orthorhombic GaAl2N3 (space group Immm) | r²SCAN (remark: without LO-TO splitting) | ω_max(Γ) 674 cm⁻¹
2H-gallium(III) phosphide, +1.5% biaxial strain in the (10-10) plane | r²SCAN (remark: without LO-TO splitting) | ω_max(Γ) 361 cm⁻¹; vs measured: unstrained GaP (zinc blende, F-43m): highest zone-centre phonon = 367.3 cm⁻¹ (300 K, Raman scattering)
orthorhombic nickel monosilicide (space group Pmmn) | PET-MAD-S 1.6 (machine-learned potential) (remark: without LO-TO splitting) | ω_max(Γ) 426 cm⁻¹; vs measured: NiSi (Pnma): highest zone-centre phonon = 398 cm⁻¹ (film, Raman scattering at room temperature)
cubic Ag3SbO4 (space group P-43n), -2% uniaxial strain along [110] | GGA-PBEsol (remark: without LO-TO splitting) | ω_max(Γ) 625 cm⁻¹
TaFeCoSi (space group F-43m) | GGA-PBEsol (remark: without LO-TO splitting) | ω_max(Γ) 291 cm⁻¹
Ni2Te (space group Cmcm) | r2SCAN+rVV10 (remark: without LO-TO splitting) | ω_max(Γ) 278 cm⁻¹
AuCd2GaO4 (space group I-42m) | GGA-PBEsol (remark: without LO-TO splitting) | ω_max(Γ) 621 cm⁻¹
CuGaSeTe (space group I212121), +1.6% biaxial strain in the (100) plane | PET-OMat-S+D3(BJ) (machine-learned potential) (remark: without LO-TO splitting) | ω_max(Γ) 221 cm⁻¹
trigonal RhCu2 (space group P-3m1) | vdW-DF-C09 (remark: without LO-TO splitting) | ω_max(Γ) 256 cm⁻¹
hexagonal Ti2CP (space group P6_3/mmc) | GGA-PBEsol (remark: without LO-TO splitting) | ω_max(Γ) 590 cm⁻¹
LaFe2C2 (space group I4/mmm), +4.5% biaxial strain in the (001) plane | HSE (remark: without LO-TO splitting) | ω_max(Γ) 575 cm⁻¹
cubic perovskite cesium magnesium trichloride | GGA-PBEsol (remark: without LO-TO splitting) | ω_max(Γ) 250 cm⁻¹